{"compound": "rock-salt scandium mononitride(001) slab", "space_group": "Fm-3m", "system": "4.5 Å thick film", "method": "DFT-LDA", "ionization potential [eV]": 3.64}
{"compound": "α-germanium monoselenide", "system": "freestanding sheet, 4-layer", "experimental value": "GeSe (orthorhombic (GeS-type, Pnma)): ionisation energy = 5.47 eV (photoemission)", "method": "optB86b-vdW", "ionization potential [eV]": 4.67}
{"compound": "SnHfO₃", "space_group": "R-3", "system": "freestanding sheet, 1L", "method": "r²SCAN+rVV10", "ionization potential [eV]": 5.86}
{"compound": "Bi3Sb3Se4Te5", "system": "neutral Se-on-Te antisite (site 5 of 5) in a sheet, 30-atom cell", "method": "HSE06@PBE", "remark": "doubtful", "ionization potential [eV]": 5.42}
{"compound": "Cd2HgSTe2", "space_group": "Imm2", "system": "(010) surface, 6.7 Å film", "method": "WC", "ionization potential [eV]": 5.17}
{"compound": "ordered AlP₀.₄As₀.₆(100) slab", "space_group": "I-4m2", "system": "7.9 Å thick film", "method": "r²SCAN+rVV10", "ionization potential [eV]": 5.77}
{"compound": "AlBAs₂", "system": "(11-20)-cut slab, film thickness ~9 Å, {110}-oriented with respect to the parent cubic axes, Sb in place of the outermost As", "method": "DFT (PBE)", "ionization potential [eV]": 4.73}
{"compound": "WMo₂S₃Se₃", "space_group": "Cm", "system": "freestanding sheet, 1L", "method": "rev-vdW-DF2", "remark": "doubtful", "ionization potential [eV]": 5.52}
{"compound": "GeSiCSn", "space_group": "P3m1", "system": "(11-20) surface, 7.5 Å film", "method": "DFT (PBE)", "ionization potential [eV]": 4.54}
{"compound": "AuCuO₄F₂", "space_group": "C2", "system": "freestanding sheet, 2-layer", "method": "PBE+D3", "ionization potential [eV]": 6.99}
{"compound": "ZrGeTe₄(110) slab", "space_group": "Cmc2₁", "system": "7.7 Å thick film", "method": "DFT (PBEsol)", "ionization potential [eV]": 4.80}
{"compound": "In₄NPAs₂(010) slab", "space_group": "Cm", "system": "8.3 Å thick film", "method": "DFT (PBE)", "ionization potential [eV]": 5.12}
{"compound": "Sn2SSe2Te", "space_group": "Pm", "system": "sheet, 1 layer", "method": "r²SCAN+rVV10", "remark": "doubtful", "ionization potential [eV]": 5.76}
{"compound": "In₃NPAs(11-20) slab", "space_group": "P3m1", "system": "6.0 Å thick film", "method": "DFT (PBEsol)", "ionization potential [eV]": 5.01}
{"compound": "ordered Zr₀.₅Ti₀.₅O₂(001) slab", "space_group": "I4₁/a", "system": "5.2 Å thick film", "method": "DFT-LDA", "ionization potential [eV]": 7.48}
{"compound": "1T-PtSe2", "space_group": "P-3m1", "system": "sheet, 1 layer", "method": "DFT-LDA", "ionization potential [eV]": 5.88}